First-principles data

lutetium nickel manganese oxide Lu2NiMnO6 (P2_1/c, #14), pH: 7 by a Pourbaix diagram (r2SCAN+U, with tabulated energies of ions and oxides) → driving force to decompose in water at pH 7 and 1.23 V 0.06 eV per atom, share of its atoms other than O and H that dissolve or leave as gas at pH 7 and 1.23 V 50 %, volume of the solids with oxygen that it turns into at pH 7 and 1.23 V, over its own 0.6
cobalt ruthenium fluoride CoRuF8 (P-1, #2), pH: 7 by a Pourbaix diagram (r2SCAN, with tabulated energies of ions and oxides) → driving force to decompose in water at pH 7 and 1.23 V 0.90 eV per atom, share of its atoms other than O and H that dissolve or leave as gas at pH 7 and 1.23 V 80 %, volume of the solids with oxygen that it turns into at pH 7 and 1.23 V, over its own 0.5
lithium chromium oxide Li3Cr2O5 (P1, #1), pH: 7 by a Pourbaix diagram (r2SCAN+U, with tabulated energies of ions and oxides) → driving force to decompose in water at pH 7 and 1.23 V 0.37 eV per atom, share of its atoms other than O and H that dissolve or leave as gas at pH 7 and 1.23 V 100 %, volume of the solids with oxygen that it turns into at pH 7 and 1.23 V, over its own 0.0
lead technetium oxide Pb3Tc4O12 (P4/mmm, #123), pH: 7 by a Pourbaix diagram (r2SCAN, with tabulated energies of ions and oxides) → driving force to decompose in water at pH 7 and 1.23 V 0.44 eV per atom, share of its atoms other than O and H that dissolve or leave as gas at pH 7 and 1.23 V 57 %, volume of the solids with oxygen that it turns into at pH 7 and 1.23 V, over its own 0.5
Bi2EuO4Cl (P4/mmm, #123), pH: 7 by a Pourbaix diagram (r2SCAN+rVV10, with tabulated energies of ions and oxides) → driving force to decompose in water at pH 7 and 1.23 V 0.00 eV per atom, share of its atoms other than O and H that dissolve or leave as gas at pH 7 and 1.23 V 0.0 %, volume of the solids with oxygen that it turns into at pH 7 and 1.23 V, over its own 0.0
sodium nickel oxide (Pmmn, #59), pH: 7 by a Pourbaix diagram (r2SCAN+U, with tabulated energies of ions and oxides) → driving force to decompose in water at pH 7 and 1.23 V 0.32 eV per atom, share of its atoms other than O and H that dissolve or leave as gas at pH 7 and 1.23 V 100 %, volume of the solids with oxygen that it turns into at pH 7 and 1.23 V, over its own 0.0
cesium cobalt oxide Cs2CoO3 (C2/m, #12), pH: 7 by a Pourbaix diagram (r2SCAN+U, with tabulated energies of ions and oxides) → driving force to decompose in water at pH 7 and 1.23 V 0.63 eV per atom, share of its atoms other than O and H that dissolve or leave as gas at pH 7 and 1.23 V 67 %, volume of the solids with oxygen that it turns into at pH 7 and 1.23 V, over its own 0.2
strontium chromite (P3_121, #152), pH: 7 by a Pourbaix diagram (r2SCAN+U, with tabulated energies of ions and oxides) → driving force to decompose in water at pH 7 and 1.23 V 0.35 eV per atom, share of its atoms other than O and H that dissolve or leave as gas at pH 7 and 1.23 V 100 %, volume of the solids with oxygen that it turns into at pH 7 and 1.23 V, over its own 0.0
tungsten nickel beryllium silicide W2NiBe2Si (C2/m, #12), pH: 7 by a Pourbaix diagram (r2SCAN, with tabulated energies of ions and oxides) → driving force to decompose in water at pH 7 and 1.23 V 6.23 eV per atom, share of its atoms other than O and H that dissolve or leave as gas at pH 7 and 1.23 V 50 %, volume of the solids with oxygen that it turns into at pH 7 and 1.23 V, over its own 1.1
intermetallic NbIrBe (P-62m, #189), pH: 7 by a Pourbaix diagram (r2SCAN, with tabulated energies of ions and oxides) → driving force to decompose in water at pH 7 and 1.23 V 5.09 eV per atom, share of its atoms other than O and H that dissolve or leave as gas at pH 7 and 1.23 V 0.0 %, volume of the solids with oxygen that it turns into at pH 7 and 1.23 V, over its own 2.2
TiNi (P31m), pH: 7 by a Pourbaix diagram (r2SCAN, with tabulated energies of ions and oxides) → driving force to decompose in water at pH 7 and 1.23 V 5.47 eV per atom, share of its atoms other than O and H that dissolve or leave as gas at pH 7 and 1.23 V 50 %, volume of the solids with oxygen that it turns into at pH 7 and 1.23 V, over its own 1.2
zirconium cobalt arsenide ZrCoAs (R3m, #160), pH: 7 by a Pourbaix diagram (r2SCAN, with tabulated energies of ions and oxides) → driving force to decompose in water at pH 7 and 1.23 V 5.43 eV per atom, share of its atoms other than O and H that dissolve or leave as gas at pH 7 and 1.23 V 33 %, volume of the solids with oxygen that it turns into at pH 7 and 1.23 V, over its own 1.4
PdTiF8 (Imm2), pH: 7 by a Pourbaix diagram (r2SCAN, with tabulated energies of ions and oxides) → driving force to decompose in water at pH 7 and 1.23 V 0.77 eV per atom, share of its atoms other than O and H that dissolve or leave as gas at pH 7 and 1.23 V 80 %, volume of the solids with oxygen that it turns into at pH 7 and 1.23 V, over its own 0.4
thallium niobate (Ima2, #46), pH: 7 by a Pourbaix diagram (r2SCAN, with tabulated energies of ions and oxides) → driving force to decompose in water at pH 7 and 1.23 V 0.12 eV per atom, share of its atoms other than O and H that dissolve or leave as gas at pH 7 and 1.23 V 0.0 %, volume of the solids with oxygen that it turns into at pH 7 and 1.23 V, over its own 1.0
Zr(HPO3)2 (P-3), pH: 7 by a Pourbaix diagram (r2SCAN+rVV10, with tabulated energies of ions and oxides) → driving force to decompose in water at pH 7 and 1.23 V 0.61 eV per atom, share of its atoms other than O and H that dissolve or leave as gas at pH 7 and 1.23 V 67 %, volume of the solids with oxygen that it turns into at pH 7 and 1.23 V, over its own 0.3
intermetallic Sc2PtSn (P2_1/m, #11), pH: 7 by a Pourbaix diagram (r2SCAN, with tabulated energies of ions and oxides) → driving force to decompose in water at pH 7 and 1.23 V 5.32 eV per atom, share of its atoms other than O and H that dissolve or leave as gas at pH 7 and 1.23 V 0.0 %, volume of the solids with oxygen that it turns into at pH 7 and 1.23 V, over its own 1.5
hafnium oxide (C2/m, #12), pH: 7 by a Pourbaix diagram (r2SCAN, with tabulated energies of ions and oxides) → driving force to decompose in water at pH 7 and 1.23 V 0.11 eV per atom, share of its atoms other than O and H that dissolve or leave as gas at pH 7 and 1.23 V 100 %, volume of the solids with oxygen that it turns into at pH 7 and 1.23 V, over its own 0.0
lithium bismuth oxide Li8Bi2O7 (Cm, #8), pH: 7 by a Pourbaix diagram (r2SCAN, with tabulated energies of ions and oxides) → driving force to decompose in water at pH 7 and 1.23 V 0.61 eV per atom, share of its atoms other than O and H that dissolve or leave as gas at pH 7 and 1.23 V 80 %, volume of the solids with oxygen that it turns into at pH 7 and 1.23 V, over its own 0.4
U2ReOs2 (Cmcm), pH: 7 by a Pourbaix diagram (r2SCAN, with tabulated energies of ions and oxides) → driving force to decompose in water at pH 7 and 1.23 V 7.46 eV per atom, share of its atoms other than O and H that dissolve or leave as gas at pH 7 and 1.23 V 60 %
LiCaCoO6H6 (P1, #1), pH: 7 by a Pourbaix diagram (r2SCAN+rVV10, with tabulated energies of ions and oxides) → driving force to decompose in water at pH 7 and 1.23 V 0.13 eV per atom, share of its atoms other than O and H that dissolve or leave as gas at pH 7 and 1.23 V 67 %, volume of the solids with oxygen that it turns into at pH 7 and 1.23 V, over its own 0.3
LuCo4B4 (P42212), pH: 7 by a Pourbaix diagram (r2SCAN, with tabulated energies of ions and oxides) → driving force to decompose in water at pH 7 and 1.23 V 4.87 eV per atom, share of its atoms other than O and H that dissolve or leave as gas at pH 7 and 1.23 V 56 %, volume of the solids with oxygen that it turns into at pH 7 and 1.23 V, over its own 1.4
ferric oxide (P-1, #2), pH: 7 by a Pourbaix diagram (r2SCAN+U, with tabulated energies of ions and oxides) → driving force to decompose in water at pH 7 and 1.23 V 0.00 eV per atom, share of its atoms other than O and H that dissolve or leave as gas at pH 7 and 1.23 V 0.0 %, volume of the solids with oxygen that it turns into at pH 7 and 1.23 V, over its own 0.0
intermetallic Y2ScPt3 (Immm, #71), pH: 7 by a Pourbaix diagram (r2SCAN, with tabulated energies of ions and oxides) → driving force to decompose in water at pH 7 and 1.23 V 4.16 eV per atom, share of its atoms other than O and H that dissolve or leave as gas at pH 7 and 1.23 V 0.0 %, volume of the solids with oxygen that it turns into at pH 7 and 1.23 V, over its own 1.6
lanthanum vanadium ruthenium germanide LaV2Ru2Ge (Cmcm, #63), pH: 7 by a Pourbaix diagram (r2SCAN+rVV10, with tabulated energies of ions and oxides) → driving force to decompose in water at pH 7 and 1.23 V 5.46 eV per atom, share of its atoms other than O and H that dissolve or leave as gas at pH 7 and 1.23 V 33 %, volume of the solids with oxygen that it turns into at pH 7 and 1.23 V, over its own 1.4
potassium nickel manganese oxide K6Ni5Mn6O23 (P1, #1), pH: 7 by a Pourbaix diagram (r2SCAN+U, with tabulated energies of ions and oxides) → driving force to decompose in water at pH 7 and 1.23 V 0.18 eV per atom, share of its atoms other than O and H that dissolve or leave as gas at pH 7 and 1.23 V 35 %, volume of the solids with oxygen that it turns into at pH 7 and 1.23 V, over its own 0.5
B4O5F2 (P1, #1), pH: 7 by a Pourbaix diagram (r2SCAN+rVV10, with tabulated energies of ions and oxides) → driving force to decompose in water at pH 7 and 1.23 V 0.36 eV per atom, share of its atoms other than O and H that dissolve or leave as gas at pH 7 and 1.23 V 100 %, volume of the solids with oxygen that it turns into at pH 7 and 1.23 V, over its own 0.0